Task: estimate the SevenNet-0 (machine-learned potential) result for Au2PbPAs (Amm2, No. 38) (remark: without LO-TO splitting).
Answer: top zone-centre optical mode 367 1/cm

Task: estimate the EAM (force field) result for PtCoPd6 (R-3m, No. 166) (remark: without LO-TO splitting).
Answer: top zone-centre optical mode 195 1/cm

As measured, Gd2O3 (Ia-3) has a highest zone-centre phonon of 569 cm⁻¹ (powder, Raman).
Q: What does MACE-MPA-0 (machine-learned potential) give for hexagonal Gd2O3 (remark: without LO-TO splitting)?
A: The top zone-centre optical mode is 451 1/cm.

Task: estimate the EAM (force field) result for Fe4CoPtNi4 (Pm, No. 6) (remark: without LO-TO splitting).
Answer: top zone-centre optical mode 298 1/cm

Q: What does GGA-PBEsol give for Cd3Se2Te (Cmc21, No. 36) (-1.2% [100] uniaxial strain) (remark: without LO-TO splitting)?
A: The top zone-centre optical mode is 188 1/cm.

Q: What does GGA-PBE give for Cs2NaI3 (P-3m1, No. 164) (remark: doubtful; without LO-TO splitting)?
A: The top zone-centre optical mode is 291 1/cm.

Task: estimate the GGA-PBE result for marcasite-type FeSe2 (Pnnm) (remark: without LO-TO splitting).
Answer: top zone-centre optical mode 306 1/cm

In experiments on unstrained HgSe (F-43m), the highest zone-centre phonon is 132 cm⁻¹ (far-infrared reflectivity).
Q: What does GGA-PBEsol give for zincblende HgSe ((001) plane strained biaxially by +0.75%) (remark: without LO-TO splitting)?
A: The top zone-centre optical mode is 126 1/cm.

In experiments on unstrained GaAs (F-43m), the highest zone-centre phonon is 269.1 cm⁻¹ (polycrystal, 295 K, micro-Raman).
Task: estimate the GFN1-xTB (tight binding) result for zincblende GaAs ((110) plane strained biaxially by -0.75%) (remark: without LO-TO splitting).
Answer: top zone-centre optical mode 220 1/cm

Task: estimate the GGA-PBEsol result for C11b Hf2Cu (same cell size and shape as Hf2Pd) (remark: without LO-TO splitting).
Answer: top zone-centre optical mode 157 1/cm

Task: estimate the DFT-LDA result for Ga4As (P-43m, No. 215) (remark: without LO-TO splitting).
Answer: top zone-centre optical mode 264 1/cm

Q: What does DFT-LDA give for YGa2N3 (P-3m1, No. 164) (same cell size and shape as YSc2N3) (remark: without LO-TO splitting)?
A: The top zone-centre optical mode is 557 1/cm.

Task: estimate the GGA-PBE result for TiCrC2 (R-3m, No. 166) (-3.6% [0001] uniaxial strain) (remark: without LO-TO splitting).
Answer: top zone-centre optical mode 735 1/cm

Q: What does r²SCAN give for PtCuAl3 (P3m1) (remark: without LO-TO splitting)?
A: The top zone-centre optical mode is 377 1/cm.

Q: What does SevenNet-l3i5 (machine-learned potential) give for CdHg3Zn2Se6 (P3m1, No. 156) (remark: without LO-TO splitting)?
A: The top zone-centre optical mode is 190 1/cm.

Q: What does GGA-PBEsol give for hexagonal close-packed Rb (remark: without LO-TO splitting)?
A: The top zone-centre optical mode is 48 1/cm.

Q: What does CHGNet 0.3.0 (machine-learned potential) give for a 2D sheet of Ge2SSe (uniaxial ε = +1% along the shortest lattice translation) (remark: doubtful: it relaxed to a cell whose proportions differ from the given one's by over 8%; without LO-TO splitting)?
A: The top zone-centre optical mode is 230 1/cm.

Task: estimate the LAK result for Al4As3Sb (Pmm2, No. 25) (remark: without LO-TO splitting).
Answer: top zone-centre optical mode 380 1/cm

Task: estimate the GGA-PBE result for Zr3Si3N8 (Imm2, No. 44) (remark: without LO-TO splitting).
Answer: top zone-centre optical mode 897 1/cm

Q: What does GGA-PBEsol give for SnSi3 (P3m1, No. 156) (remark: without LO-TO splitting)?
A: The top zone-centre optical mode is 457 1/cm.

Task: estimate the r²SCAN result for WSiC2 (P3m1, No. 156) (remark: without LO-TO splitting).
Answer: top zone-centre optical mode 778 1/cm

Q: What does MACE-MPA-0 (machine-learned potential) give for NaScHfTiO6 (F-43m) (remark: without LO-TO splitting)?
A: The top zone-centre optical mode is 911 1/cm.

Task: estimate the rev-vdW-DF2 result for CsRbYTlCl6 (F-43m, No. 216) (remark: without LO-TO splitting).
Answer: top zone-centre optical mode 289 1/cm

Task: estimate the MACE-MPA-0 (machine-learned potential) result for Zr3Ge3N8 (R3, No. 146) (remark: without LO-TO splitting).
Answer: top zone-centre optical mode 632 1/cm